Computed values

CuPt-ordered AlGaAs2 (R3m) by GFN1-xTB (tight binding) => atomic volume 22.8 Å³/atom
hcp Li (P6₃/mmc), +3.6% biaxial strain in the (11-20) plane by GGA-PBEsol => lowest q = 0 optical phonon frequency ν_opt (minus sign if imaginary) 95.21 cm⁻¹
hexagonal diamond Si (P6₃/mmc) by DFT-LDA => modulus of rigidity (Hill average) 62.05 GPa, E_VRH 152.5 GPa, polycrystalline Poisson's ratio ν (Hill average) 0.229, HV (empirical estimate) 9.369 GPa, longitudinal sound velocity vl (polycrystalline) 8.663 km s⁻¹; vs observed: Si (Fd-3m): shear modulus 68.1 GPa (treated as isotropic solid), Young's modulus 170 GPa, microindentation hardness 1150 kgf/mm², longitudinal speed of sound 8430 m/s; Si (cubic, Fd-3m): Poisson's ratio 0.28
face-centered cubic Cu by r2SCAN meta-GGA => density of states at the Fermi level 0.285 states/eV per atom, avg. Fermi velocity vF 11.55 10⁵ m/s, modulus of rigidity (Hill average) 57.06 GPa, E_VRH 153.1 GPa, elastic stiffness constant C11 198.2 GPa, elastic stiffness constant C12 141.9 GPa; vs observed: shear modulus 48.3 GPa (fcc), Young's modulus 120 GPa (293 K, soft), C11 168.4 GPa (fcc), C12 121 GPa (single crystal, 300 K)
ScGaO₃ (P6₃/mmc), +2.4% biaxial strain in the (11-20) plane by DFT-LDA => atomic volume 11.0 Å³/atom
Mg₂PCl (R3m), +2.4% biaxial strain in the (0001) plane by MACE-MPA-0 (machine-learned potential) (remark: without LO-TO splitting) => highest optical phonon frequency at Γ 366 cm⁻¹
LaCu2InO4 (C2/m), +1% biaxial strain in the (001) plane by SevenNet-0 (machine-learned potential) => E_strain 1.237 meV/atom, average in-plane stress (tensile positive) 1.221 GPa
GePbCSn (R3m) by MACE-MPA-0 (machine-learned potential) (remark: doubtful: it includes the strain energy of another functional's geometry) => ΔEf 0.73 eV atom⁻¹
hexagonal LaCl₃ (P6₃/m), -2.4% biaxial strain in the (0001) plane by GGA-PBE (remark: without LO-TO splitting) => highest optical phonon frequency at Γ 249 cm⁻¹; vs observed: unstrained LaCl3 (P63/m): highest zone-centre phonon 217 cm⁻¹ (Raman scattering)
CuAl (P6̄m2) by PET-OMAD-S (machine-learned potential) (remark: without LO-TO splitting) => highest optical phonon frequency at Γ 305 cm⁻¹
InGa3Se2S2 (P3m1) by r²SCAN+D4 => ΔEf -0.72 eV atom⁻¹
Mn3Sn (P63/mmc), no spin by RPBE => N(E) within ~0.2 eV of EF 2.442 states/eV per atom
Sn2Ge2P2IBr, sheet, +1.5% biaxial strain in its plane by GGA-PBE (remark: doubtful) => electron effective mass 0.38 mₑ
ordered CdS₀.₅Se₀.₅ (P4̄m2) by GW (G₀W₀@PBEsol) => theoretical bandgap energy 1.24 eV
RuAu₄ (R3̄m) by r2SCAN meta-GGA => magnetic moment 0.31 μ_B/atom
GaP (R3̄m), +1.5% biaxial strain in the (0001) plane, other dimensions held by GGA-PBEsol (remark: doubtful) => static k value 14.2; vs observed: unstrained GaP (cubic, F-43m): static permittivity 11.1